DFT results

Q: What does PBEsol give for KSrSb (potassium strontium antimonide) (space group P6_3/mmc, hexagonal)?
A: The volume is 34.2 Å³ per atom.

Task: estimate the LDA result for BaNiZnH6 (barium nickel zinc hydride) (space group P-6m2, hexagonal).
Answer: density of states within about 0.2 eV of the Fermi level 0.104 states/eV per atom

Q: What does SG4 give for F1 In1 Se1 (space group C2/m, monoclinic) (remark: doubtful: it includes the strain energy of another functional's geometry)?
A: The formation energy is -1.32 eV per atom.

Q: What does r²SCAN+SOC give for tetragonal TaNi3 (biaxial ε∥ = +2.4%, (100) plane)?
A: The volume is 12.2 Å³ per atom.
In experiments on unstrained TaNi3 (I4/mmm), the volume is 12.26 Å³/atom (diffraction).

Task: estimate the PBEsol result for Cu2HfSe3 (copper hafnium selenide) (space group P2_1/m, monoclinic).
Answer: lowest optical phonon at the zone centre (negative if imaginary) 43.48 cm⁻¹, mean lattice thermal conductivity at 300 K 1.299 W/(m K) and mean lattice thermal conductivity at 300 K with a single isotope of each element 1.302 W/(m K)

Task: estimate the HSE06 result for Bi4 Cs1 K1 Mg4 Rb2 (space group I4mm, tetragonal) (fixed CsKRb2Mg4Sb4 cell).
Answer: calculated smallest direct gap 1.108 eV

Q: What does HSE12s give for intermetallic NiCo2Al3 (space group P4/mmm, tetragonal)?
A: The calculated band gap is 0.00 eV.

Task: estimate the PBEsol+SOC result for intermetallic MnFe2Ni (space group I4/mmm, tetragonal) (remark: doubtful).
Answer: density of states within about 0.2 eV of the Fermi level 0.964 states/eV per atom, largest spin moment on one atom 2.283 μB and largest orbital moment on one atom, in size 0.048 μB

Task: estimate the r2SCAN result for Zr2As (zirconium arsenide) (space group I4/mmm, tetragonal) (at 4 GPa).
Answer: density of states within about 0.2 eV of the Fermi level 0.547 states/eV per atom

Task: estimate the PET-OMat-S (machine-learned potential) result for Hg8 S3 Se1 Te4 (space group P3m1, trigonal).
Answer: lowest optical phonon at the zone centre (negative if imaginary) 10.80 cm⁻¹

Q: What does SOGGA11 give for Hf4ZnGaN2 (space group P-6m2)?
A: The formation energy is -1.12 eV per atom.

Q: What does PBEsol give for MgCu2SiSeTe3 (space group Cm) (+0.75% biaxial strain in the (001) plane) (remark: without LO-TO splitting)?
A: The highest zone-center phonon frequency is 363 cm⁻¹.

Task: estimate the PBEsol result for CsKO (cesium potassium oxide) (space group R3m, rhombohedral).
Answer: formation energy -1.06 eV per atom

Task: estimate the r2SCAN result for KTlHfF6 (potassium thallium hafnium fluoride) (space group P312, trigonal).
Answer: lowest optical phonon at the zone centre (negative if imaginary) -37.05 cm⁻¹, mean electronic relative permittivity 2.179, long-wavelength refractive index (mean over directions) 1.476 and birefringence (extraordinary less ordinary index) -0.080

Task: estimate the HSE06 result for Li2 Si1 Te4 Zn1 (space group I-42m, tetragonal).
Answer: calculated smallest direct gap 1.837 eV

Q: What does PBEsol give for β-CoGa ([001] axis strained uniaxially by -1%)?
A: The energy relative to the unstrained cell is 0.511 meV/atom and the uniaxial stress, positive in tension is -1.310 GPa.

Task: estimate the r²SCAN-L result for ordered ZnS0.5Se0.5 (space group I-42d, tetragonal) (biaxial ε∥ = -1%, (110) plane).
Answer: energy relative to the unstrained cell 1.860 meV/atom and mean in-plane stress, positive in tension -1.292 GPa

Task: estimate the BLYP result for intermetallic NiIn2 (space group Fm-3m, cubic).
Answer: volume 21.7 Å³ per atom

Q: What does PBEsol give for O6 S1 Sr1 Zr1 (space group P312, trigonal) (applied [11-20]–[0001] shear of +3.6%)?
A: The lowest optical phonon at the zone centre (negative if imaginary) is 41.25 cm⁻¹, the mean electronic relative permittivity is 3.763 and the long-wavelength refractive index (mean over directions) is 1.940.

Q: What does LDA+U give for Cd6TiO8 (cadmium titanium oxide) (space group Fm-3m, cubic)?
A: The volume is 12.9 Å³ per atom.

Task: estimate the PBEsol result for intermetallic Y4FeRuNi2 (space group I4/mmm, tetragonal) (biaxial ε∥ = -0.75%, (110) plane).
Answer: volume 18.2 Å³ per atom

Q: What does LDA give for YNbO4 (space group P2/c)?
A: The hole mass (harmonic mean over directions) is 1.743 m_e.

Q: What does r2SCAN give for Cd2 Pb2 S3 Se1 (space group R-3m, rhombohedral)?
A: The lowest optical phonon at the zone centre (negative if imaginary) is 44.78 cm⁻¹.

Q: What does r2SCAN give for intermetallic VMo (space group Pm-3m, cubic) ((1+1) SL)?
A: The electrons' mean free path at 300 K is 11.35 nm.

Q: What does LDA give for titanium(IV) telluride (space group P6_3mc, hexagonal) (biaxial ε∥ = +4.5%, (0001) plane)?
A: The volume is 26.6 Å³ per atom.
In experiments on unstrained TiTe2 (P-3m1), the volume is 26.76 Å³/atom (diffraction).

Q: What does HSEsol+SOC give for In2Ga2SbAs3 (space group Cm)?
A: The mean electron effective mass is 0.03 electron masses.

Q: What does r²SCAN+D3(BJ)-ATM give for Hf2ZnN (hafnium zinc nitride) (space group R-3m, rhombohedral) (biaxial ε∥ = -2.4%, (0001) plane)?
A: The volume is 14.8 Å³ per atom.

Task: estimate the LDA result for Sc3Ni2Zn (space group P4/mmm).
Answer: formation energy -0.47 eV per atom

Task: estimate the MACE-MPA-0 (machine-learned potential) result for Bi1 La1 O2 Se1 (space group P2_1/m, monoclinic).
Answer: volume 21.4 Å³ per atom

Task: estimate the PBEsol+D3(BJ) result for MgAl2Te4 (space group I-4).
Answer: calculated band gap 2.12 eV

Task: estimate the LDA result for Bi1 In4 P3 (space group Amm2, orthorhombic).
Answer: calculated band gap 0.00 eV

Task: estimate the r2SCAN result for intermetallic CaSn2 (space group P-3m1, trigonal) ([11-20] axis strained uniaxially by +3%).
Answer: lattice constant a 4.471 Å, lattice constant c 5.194 Å, density 5.020 g/cm³, mean distance to the nearest neighbour 3.007 Å, shortest distance from Ca to its first shell of neighbours 3.250 Å and longest distance from Ca to its first shell of neighbours 3.267 Å